{"formula": "monoclinic BiSbSeTe₂", "sg": "No. 5", "xc": "B3LYP", "calculated smallest direct gap [eV]": 1.453}
{"formula": "Rh3Ni7", "sg": "C2/m", "xc": "mBEEF", "density of states within about 0.2 eV of the Fermi level [states/eV per atom]": 0.962, "spin polarisation near the Fermi level [%]": -53.73, "largest spin moment on one atom [μB]": 0.916}
{"formula": "demicheleite-(Cl) (bismuth sulfochloride)", "sg": "No. 62", "xc": "AM05", "calculated smallest direct gap [eV]": 1.880, "measured": "band gap = 1.9 eV (powder)"}
{"formula": "hexagonal Pt₂Al₃", "sg": "No. 194", "xc": "DFT (PBEsol)", "volume [Å³/atom]": 17.0}
{"formula": "C5FeS5", "sg": "C2/c", "xc": "DFT-LDA", "mean electron mass [m_e]": 2.99}
{"formula": "triclinic C₆H₁₂N₂O₄", "sg": "No. 2", "xc": "rVV10", "calculated band gap [eV]": 2.90}
{"formula": "rhombohedral Si₅CSn₄", "sg": "No. 160", "case": "at 6 GPa", "xc": "PET-OMat-S (machine-learned potential)", "volume [Å³/atom]": 22.2}
{"formula": "PdCoO₂ delafossite", "case": "+1.5% shear strain between [1-100] and [0001]", "xc": "PET-OMAD-S (machine-learned potential)", "energy relative to the unstrained cell [meV/atom]": 0.371, "shear stress [GPa]": 0.798}